Compound & Space group & Functional & Result & experiment \\
\hline
KBaBiO4 & P4/nmm & AFQMC on the volume (with the RPA's size correction) & equilibrium volume V$_0$ from auxiliary-field QMC 17.31 A^3/atom; ΔV/V (AFQMC − DFT) -0.5 %; B$_0$ (AFQMC) 65.2 GPa & - \\
γ-Mg$_2$GeO$_4$ & - & AFQMC on the volume (with the RPA's size correction and r2SCAN's curve) & equilibrium volume V$_0$ from auxiliary-field QMC 10.04 A^3/atom; B$_0$ (AFQMC) 180 GPa & volume 10.01 Å³/atom (diffraction), bulk modulus 179 GPa (spinel, single crystal, 298 K, adiabatic) \\
MgSnN2 & Pmc21 & AFQMC on the volume (with the RPA's size correction) & equilibrium volume V$_0$ from auxiliary-field QMC 13.86 A^3/atom; ΔV/V (AFQMC − DFT) -0.1 %; B$_0$ (AFQMC) 139 GPa & - \\
Ba3Sn2O7 & I4/mmm & AFQMC on the volume (with the RPA's size correction) & equilibrium volume V$_0$ from auxiliary-field QMC 15.29 A^3/atom; ΔV/V (AFQMC − DFT) -1.1 %; B$_0$ (AFQMC) 122 GPa & - \\
MgAl2GeN4 & Pmn21 & AFQMC on the volume (with the RPA's size correction) & equilibrium volume V$_0$ from auxiliary-field QMC 11.14 A^3/atom; ΔV/V (AFQMC − DFT) 0.9 %; B$_0$ (AFQMC) 186.7 GPa & - \\
Ba$_2$OTe & P4/nmm & AFQMC on the volume (with the RPA's size correction) & equilibrium volume V$_0$ from auxiliary-field QMC 36.37 A^3/atom; ΔV/V (AFQMC − DFT) -2.0 %; B$_0$ (AFQMC) 20.4 GPa & volume 31.49 Å³/atom (200 K, diffraction) \\
ordered InSb$_{0.5}$P$_{0.5}$ & I-42d & AFQMC on the volume (with the RPA's size correction) & equilibrium volume V$_0$ from auxiliary-field QMC 29.27 A^3/atom; ΔV/V (AFQMC − DFT) -2.7 %; B$_0$ (AFQMC) 69 GPa & - \\
In$_2$GeS & I-42d & AFQMC on the volume (with the RPA's size correction) & equilibrium volume V$_0$ from auxiliary-field QMC 27.18 A^3/atom; ΔV/V (AFQMC − DFT) -2.2 %; B$_0$ (AFQMC) 60 GPa & - \\
YAgHg2F8 & I-4m2 & AFQMC on the volume (with the RPA's size correction) & equilibrium volume V$_0$ from auxiliary-field QMC 14.13 A^3/atom; ΔV/V (AFQMC − DFT) -0.4 % & - \\
potassium silver selenide KAgSe & P4/nmm & AFQMC on the volume (with the RPA's size correction) & equilibrium volume V$_0$ from auxiliary-field QMC 25.53 A^3/atom; ΔV/V (AFQMC − DFT) 0.6 % & volume 25.84 Å³/atom (diffraction) \\
chalcopyrite CuAlS2 & I-42d & AFQMC on the volume (with the RPA's size correction) & equilibrium volume V$_0$ from auxiliary-field QMC 18.49 A^3/atom; ΔV/V (AFQMC − DFT) 0.7 %; B$_0$ (AFQMC) 84 GPa & volume 18.38 Å³/atom (diffraction), bulk modulus 99 GPa (chalcopyrite) \\
antifluorite Li$_2$O & - & AFQMC on the volume (with the RPA's size correction) & equilibrium volume V$_0$ from auxiliary-field QMC 8.06 A^3/atom; ΔV/V (AFQMC − DFT) 1.1 %; B$_0$ (AFQMC) 88 GPa & volume 8.23 Å³/atom (diffraction), bulk modulus 82 GPa (300 K, from elastic constants by inelastic neutron scattering) \\